Computed values

Task: estimate the DFT (LDA) result for ordered ScTe$_{0.5}$Se$_{0.5}$ (P4/mmm).
Answer: elastic modulus C$_{13}$ 20.89 GPa, elastic modulus C$_{33}$ 215.8 GPa, elastic modulus C$_{44}$ 18.15 GPa, Poisson's ratio (Hill) 0.304, polycrystalline longitudinal sound velocity 4.877 km/s and shear sound speed (polycrystalline) 2.587 km/s

Q: What does DFT-PBEsol give for LaB$_{6}$ (Pm-3m)?
A: The cell volume per atom is 10.1 A^3/atom.
As measured, it has a volume of 10.26 Å³/atom (diffraction).

Q: What does AM05 give for WAlCu (I4mm)?
A: The density of states N(E) averaged over approximately E$_{F}$ ± 0.2 eV is 0.413 states/eV per atom and the average Fermi velocity is 5.124 10⁵ m/s.

Task: estimate the HSEsol result for Sb$_{2}$S$_{3}$ (R-3c).
Answer: theoretical E$_{g}$ (direct) 1.832 eV and median of the optical transition energies 4.441 eV
Measurements on Sb2S3 (Pnma) find a smallest direct gap of 1.72 eV (single crystal, optical absorption).

Task: estimate the DFT (r2SCAN) result for SrCaFeGeO6 (P4/nmm).
Answer: density of states N(E) averaged over approximately E$_{F}$ ± 0.4 eV 0.091 states/eV per atom, spin polarisation near the Fermi level 50.99 %, maximum spin magnetic moment on a single atom 3.373 μB and ΔE vs. F-43m order -20.99 meV atom⁻¹

Task: estimate the OFR2 result for ordered Ge$_{0.8}$Si$_{0.2}$C (R3m).
Answer: density of states N(E) averaged over approximately E$_{F}$ ± 0.2 eV 0.157 states/eV per atom

Q: What does MS2 give for ordered Mg$_{0.5}$Hg$_{0.5}$Te (Amm2)?
A: The cell volume per atom is 34.0 A^3/atom.

Q: What does DFT (r2SCAN) give for Al$_{12}$Pt$_{3}$Co (P4/mmm) ((001) biaxial strain, ε$_{∥}$ = -2.25%, ε$_{⊥}$ = 0) (remark: doubtful)?
A: The strain energy E$_{s}$ is 16.79 meV atom⁻¹.